Simulation summary

- CaNi₂Si₂ (I4/mmm), (100) face, 3.9 Å film: PBEsol ⟨dNN⟩ 2.354 Å, film thickness measured between the outermost atomic centers 2.267 Å, shortest interatomic distance d_min 2.249 Å
- delta-gallium selenide (P6₃mc), point defect V_Se× (site 3 of 4), 48-atom cell, Ga-rich: PBE+D3 (remark: doubtful: it includes the strain energy of another functional's geometry) E_f 1.6 eV
- Sn4S5TeSe2 (Cm), neutral S vacancy (site 4 of 4), 24-atom cell, from the pure elements: r2SCAN E_f 1.6 eV
- Zr3ScB2C4 (Amm2): PBEsol mean atomic volume 12 A^3/atom
- NbSSe (P6̄m2), point defect Cl_Se, 1 in 8: rev-vdW-DF2 (remark: doubtful) DOS near EF (about ±0.4 eV) 0.618 states/eV per atom
- SnGe (F-43m), neutral Sn-on-Ge antisite, 32-atom cell, Sn-rich: PET-MAD-S 1.6 (machine-learned potential) E_f 0.2 eV
- SrBaH4 (P4/mmm), neutral Sr-on-Ba antisite, 24-atom cell: PBE average outward displacement of the defect's nearest neighbors -0.086 Å, maximum host-atom displacement Δr_max 0.087 Å
- face-centered cubic platinum, (001) face, 13.7 Å film: EAM (force field) surface formation energy 1.7 J/m² [observed: Pt (Fm-3m): mean surface energy 2.28 J/m² (at the melting point)]
- Sn₃Si₂CGe₄ (Imm2): PBEsol mean atomic volume 22 A^3/atom
- BaSnGe₂ (Cmcm), (001) face, 10.4 Å film: PBE (remark: doubtful: it includes the strain energy of another functional's geometry) surface formation energy 0.3 J/m²
- FeBr2, Cu substituting for Fe in a sheet, 8.33% Cu: PBEsol work function Φ 5.2 eV
- In₃GaAlP₅ (R3m), (112̄0) face, 6.1 Å film: r2SCAN EA 4.7 eV
- Na2BrF (P4/mmm), (110) surface, 5.6 Å film: PBE ⟨dNN⟩ 2.489 Å, film thickness measured between the outermost atomic centers 3.575 Å, shortest interatomic distance d_min 2.178 Å
- CuSe (copper(II) selenide) (P4/nmm): rev-vdW-DF2 mean atomic volume 19 A^3/atom [observed: CuSe (P63/mmc): volume 19.31 Å³/atom (diffraction)]
- InTe (indium monotelluride) (R3m), 2D form, 2 layers: r2SCAN+D3(BJ) hole eff. mass (directional harmonic avg.) 1.319 m_0
- ordered Na₀.₂₅Li₀.₇₅H (Pm3̄m): PBEsol density 1.030 g/cm^3, ⟨dNN⟩ 2.128 Å, length of lattice vector a 4.257 Å, average nearest-neighbor distance around Na (CN = 6) 2.128 Å, average nearest-neighbor distance around Li (CN = 6) 2.128 Å